DFT results

CsIO3 [#160] by DFT-r2SCAN -> lattice constant a 6.633 Å, lattice constant c 8.116 Å, density 4.960 g/cm³, mean distance to the nearest neighbour 2.096 Å, mean distance from O to its nearest neighbour 1.814 Å [lab value: a = 6.605, c = 8.087 Å (296 K, diffraction); CsIO3 (monoclinic): density 4.85 g/cm³]
HfW2C2 [#12] by DFT-PBEsol -> lattice constant a 5.337 Å, lattice constant b 3.078 Å, lattice constant c 7.612 Å, density 15.59 g/cm³, mean distance to the nearest neighbour 2.147 Å, mean distance from Hf to its 6 nearest neighbours 2.273 Å
NbWCN [#38] by DFT-r2SCAN -> lattice constant a 2.934 Å, lattice constant b 5.716 Å, lattice constant c 10.18 Å, density 11.78 g/cm³, mean distance to the nearest neighbour 2.185 Å
Ti2Ag2NiCuZn2 [#115] by DFT-r2SCAN (remark: doubtful: the k-mesh, or the interpolation on it, may be too coarse) -> lattice constant a 4.339 Å, lattice constant c 6.133 Å